First-principles data

B4 MgS, relaxed from Cmc2_1; MACE-MPA-0 (machine-learned potential); volume: 23.2 Å³ per atom [observed: MgS (Fm-3m): volume = 17.61 Å³/atom (diffraction)]
CdPbSeTe [R3m, No. 160], at 6 GPa; PET-OMat-S (machine-learned potential); volume: 26.4 Å³ per atom
Br2Mn, isolated sheet; revPBE (remark: not the ground state); net moment: 1.67 μB per atom
Bi4CaMn2Sr [P4mm, No. 99], [100] axis strained by +2.4%, remaining dimensions unchanged; DFT (PBEsol) (remark: not the ground state); net moment: 0.98 μB per atom